{"formula": "O3I", "sg": "P-1", "case": "nanosheet, 1-layer-thick film", "xc": "PBE0@PBE", "calculated E_gap [eV]": 4.14}
{"formula": "cubic zirconium(III) nitride", "case": "(001) face, 9.1 Å thick layer", "observed": "bulk ZrN (Fm-3m): band gap 0 eV (a metal, no gap)", "xc": "BLYP", "calculated E_gap [eV]": 0.00}
{"formula": "In4AlGaAs6", "sg": "Cm", "xc": "HSE06+D4", "calculated E_gap [eV]": 0.86}
{"formula": "HfSiO4", "sg": "I41/amd", "observed": "HfSiO4 (amorphous): band gap 6.0 eV", "xc": "r2SCANh", "calculated E_gap [eV]": 7.12}
{"formula": "MoSSe", "sg": "P3m1", "case": "sheet, 3 layers", "observed": "MoSSe (P3m1): optical gap 1.68 eV (film, 1 layer, photoluminescence)", "xc": "r2SCAN+rVV10", "calculated E_gap [eV]": 0.95}
{"formula": "V2CB", "case": "film with its surfaces parallel to the (110) planes, slab thickness ca. 8 Å, Miller indices {100} in the underlying cubic lattice, Nb substitution at the outermost V positions", "xc": "DFT (LDA)", "calculated E_gap [eV]": 0.00}
{"formula": "R-diniobium pentoxide", "case": "(100) face, 6.4 Å thick layer", "observed": "bulk Nb2O5 (amorphous): band gap 3.4 eV", "xc": "DFT-PBEsol", "calculated E_gap [eV]": 1.77}
{"formula": "CaMnSn", "sg": "P4/nmm", "case": "(100) surface, 8.9 Å film", "xc": "DFT-PBEsol", "remark": "not the ground state", "calculated E_gap [eV]": 0.00}
{"formula": "Mg3CdS4", "sg": "Pm-3m", "xc": "DFT (LDA)", "calculated E_gap [eV]": 0.22}
{"formula": "aluminum orthotantalate", "sg": "C2/m", "case": "(110) face, 10.9 Å thick layer", "xc": "HSE06@PBE", "calculated E_gap [eV]": 5.67}
{"formula": "antifluorite diberyllium boride", "case": "(111) face, 10.6 Å thick layer", "xc": "DFT-PBEsol", "calculated E_gap [eV]": 0.00}
{"formula": "A15 Nb3Ga", "observed": "band gap 0 eV (A15, a metal, no gap)", "xc": "vdW-DF", "calculated E_gap [eV]": 0.00}
{"formula": "yttrium orthoniobate", "sg": "P2_1", "observed": "YNbO4 (monoclinic fergusonite, C2/c): band gap 4.55 eV (powder, UV-vis diffuse reflectance)", "xc": "DFT-PBE", "calculated E_gap [eV]": 2.62}
{"formula": "periclase (magnesium monoxide)", "case": "(110) face, 13.4 Å thick layer", "observed": "bulk MgO (rock-salt, Fm-3m): band gap 7.8 eV (approximate)", "xc": "HSE06@PBE", "calculated E_gap [eV]": 3.73}
{"formula": "cadmium(II) selenide", "case": "film with its surfaces parallel to the (10-10) planes, ~8 Å thick, outermost Se replaced by S", "xc": "DFT-PBE", "calculated E_gap [eV]": 1.48}
{"formula": "Cs2Rb2IrCuC4", "sg": "P3m1", "xc": "HSE03", "calculated E_gap [eV]": 1.25}
{"formula": "rock-salt gallium mononitride", "sg": "Fm-3m", "case": "(001) face, 6.3 Å thick layer", "observed": "bulk GaN (hexagonal, P63mc): band gap 3.4 eV", "xc": "PBEsol+D3", "calculated E_gap [eV]": 0.00}
{"formula": "Cs4SnGeCl12", "sg": "R-3m", "xc": "DFT-PBEsol", "calculated E_gap [eV]": 2.32}
{"formula": "WPSb", "sg": "Cmc21", "case": "(010) surface, 6.0 Å film", "xc": "r2SCAN+rVV10", "remark": "doubtful: the gap is so narrow that the bands may be crossed or inverted", "calculated E_gap [eV]": 0.14}
{"formula": "titanium monoboride", "sg": "Pnma", "case": "(001) face, 9.0 Å thick layer", "observed": "bulk TiB (Pnma): band gap 0 eV (a metal, no gap)", "xc": "DFT (LDA)", "calculated E_gap [eV]": 0.00}
{"formula": "RuCoGa2", "sg": "P4/mmm", "case": "(110) face, 6.2 Å thick layer", "xc": "DFT-PBE", "calculated E_gap [eV]": 0.00}
{"formula": "Zn4TeSe2S", "sg": "P-42m", "xc": "PBEsol0", "calculated E_gap [eV]": 2.46}
{"formula": "WMoO5", "sg": "Amm2", "case": "(010) face, 7.5 Å thick layer", "xc": "DFT-PBEsol", "calculated E_gap [eV]": 0.00}
{"formula": "BeSnP2", "case": "film with its surfaces parallel to the (110) planes, ~10 Å thick, indexed on the ordered crystal's axes, outermost P replaced by As", "xc": "PBE+D3", "calculated E_gap [eV]": 0.29}